Computed values

| Formula | Symmetry | System | lab value | Theory | Remark | Result |
|---|---|---|---|---|---|---|
| ordered Mg₀.₂Hg₀.₈S₀.₂Se₀.₈ | Imm2 | - | - | PET-MAD-S 1.6+D3(BJ) (machine-learned potential) | - | heat of formation -0.51 eV per atom |
| orthorhombic Mo₂C | - | at a pressure of 7.5 GPa | Mo2C (Pbcn) at ambient pressure: band gap 0 eV (a metal, no gap) | LDA | - | theoretical electronic band gap 0.00 eV |
| VPtS₂Se₂ | P3̄m1 | (0001) plane strained biaxially by -1.6% | - | PBE+D3(BJ) | - | strain along the (0001) plane normal 2.468 % |
| TaNbVN₃ | P3m1 | at a pressure of 4 GPa | - | GGA-PBEsol | - | lattice constant a 2.890 Å; lattice parameter c 16.07 Å; mass per unit volume 10.48 g/cm³; mean nearest-neighbour distance 2.130 Å; minimum first-shell distance around N 2.074 Å; first-shell N bond distance (max.) 2.181 Å |
| CuZnSn₂O₆ | R3 | - | - | GGA-PBEsol | - | electronic density of states at the Fermi level N(EF) 0.473 states/eV per atom; DOS spin polarization near EF -100 %; largest single-site spin moment (m_max) 0.601 μB |
| MgZnNI | R3m | at 4 GPa | - | r2SCAN+SOC | - | atomic volume 16.2 Å3/atom |
| In₅ScN₆ | Pmm2 | fixed In₅AlN₆ cell | - | GGA-PBE | - | theoretical electronic band gap 0.32 eV |
| Cu₂SiO₄ | I4̄2m | - | - | r2SCAN+rVV10 | not the ground state | largest single-site spin moment (m_max) 0.689 μB |
| InGaAl2O6 | Cm | -2% uniaxial strain along [100] | - | HSE06@PBE | - | theoretical smallest valence-to-conduction band gap at the same k-point 3.889 eV |
| Cs₂GeCl₃I₃ | R3m | +1.5% strain applied along the [0001] axis | - | GGA-PBE | - | theoretical smallest valence-to-conduction band gap at the same k-point 0.459 eV |
| MnCl₂ | C2/m | (001) plane strained biaxially by +2.4% | - | rev-vdW-DF2 | - | net spin moment 0.00 μ_B/atom |
| NiGeAs | F4̄3m | - | - | MACE-MPA-0 (machine-learned potential) | - | heat of formation -0.12 eV per atom |